Calculated properties

Zn2AlO2N [Pca21, No. 29] by the study of doping limits (r2SCAN, against HSE06's band edges) → p-type doping limit above the valence-band top 2.00 eV, n-type doping limit below the conduction-band bottom 0.29 eV, lower doping limit 0.29 eV
Th3AsTe3 [P21/m] by r2SCAN+rVV10 → magnetic moment 0.00 μB per atom
Fe4Ni3 [P-1] by r2SCAN → energy of the cheapest swap of two unlike atoms -0.06 eV
YCu2ScTe4 [P3m1, No. 156] by r2SCAN+rVV10 → magnetic moment 0.00 μB per atom
Ca2Zn5Ge3 [Ibam, No. 72] by r2SCAN+rVV10 → volume 18.4 Å³ per atom
SnGe4Te4S [R3m, No. 160] by vdW-DF-cx → volume 26.1 Å³ per atom
Bi15Sc16TcO48 [R3, No. 146] by r2SCAN → density 7.22 g/cm³, cohesive energy 5.54 eV/atom
Mg4ZnSe5 [P21, No. 4] by HSE06 → volume 25.7 Å³ per atom
Ag2HgGeTeS3 [Cm, No. 8] by G₀W₀@r2SCAN (with r2SCAN's spin-orbit coupling added) → theoretical least direct gap by G0W0 with spin-orbit coupling 0.89 eV, theoretical excess of the least direct gap over the band gap by G0W0 with spin-orbit coupling 0.06 eV
CaPtGe [Pnma, No. 62] by r2SCAN → bulk modulus 100 GPa
SrNi2(AsO4)2(0001) [R-3, No. 148] by HSE06, as a correction to r2SCAN+U+rVV10 → ionisation energy by HSE06 6.54 eV, electron affinity by HSE06 at the most stable face 1.69 eV
Ca23Hf4SnO32 [Amm2], (011) surface by r2SCAN → surface energy 0.74 J/m²
TlAg7Cd16Ga8S32 [Cm, No. 8] by r2SCANh → theoretical band gap 1.82 eV
Zn5Al2S8 [I-4m2, No. 119] by an optimally tuned hybrid (PBE-based) → tuned share of exact exchange at short range 33.9 %, spread of the Wannier function that it's tuned on 1.90 Å²
Y2AuTe [Cmcm, No. 63] by r2SCAN → theoretical band gap 0.00 eV
scandium orthoaluminate [R-3, No. 148] by r2SCAN → density 3.97 g/cm³, energy above competing phases 70 meV/atom, cohesive energy 6.74 eV/atom; vs lab value: ScAlO3 (perovskite, Pnma): density = 4.28 g/cm³
LiBeSb [P63mc, No. 186] by HSE06 → theoretical band gap 1.34 eV
PbNd4Te3 [Cmmm, No. 65] by r2SCAN → volume 32.8 Å³ per atom
Pd3Zn [I4/mmm, No. 139] by r2SCAN → formation energy -0.34 eV per atom
ZrW2O8 [C2/c] by HSE06 → complexity factor of the electrons in HSE06 1, electron mass in HSE06, in the lightest direction 1.03 mₑ, electron mass in HSE06, in the heaviest direction 2.42 mₑ, least vertical distance from the electrons' band to the next, near its edge, in HSE06 0.18 eV, assured complexity factor of the electrons in HSE06 1, assured density-of-states mass of the electrons in HSE06 1.62 mₑ
La2Rh3Si5 [Ibam, No. 72] by r2SCAN+rVV10 → magnetic moment 0.00 μB per atom
Sc4Ge2C [I4/mmm, No. 139] by PBEsol → formation energy -0.82 eV per atom
TmRuZn(110) [Imma, No. 74] by r2SCAN → work function 3.52 eV
Y3Zr2N4 [P-3m1] by r2SCAN+D4 → shear modulus 77 GPa, Young's modulus 197 GPa
trilead diarsenate(0001) [R-3m, No. 166] by r2SCAN → surface energy 0.31 J/m²
NaSr15Co8Nb8O48 [F-43m, No. 216] by r2SCAN+U → bulk modulus 185 GPa
Ti2TaSn [Cmcm] by r2SCAN → magnetic moment 0.00 μB per atom
LiTa2N3 [Immm, No. 71] by r2SCAN → formation energy -1.30 eV per atom
scheelite-type hafnium germanate, Ga_Ge defect by the study of a defect (r2SCAN, against HSE06's band edges, with one trapped carrier's self-interaction removed) → defect's formation energy in mid-gap, under the growth that favours it -0.26 eV
Zn2SnSe4 [I-4, No. 82] by r2SCAN → bulk modulus 40 GPa
alpha-magnesium orthogermanate by a hybrid's calculation of manganese's light (HSE06 ΔSCF on r2SCAN+U's structure, scaled to measurement) → energy of Mn²⁺'s emission 1.898 eV
Ba3Zn6Si4TeO20 [C2/m, No. 12] by r2SCAN → volume 13.2 Å³ per atom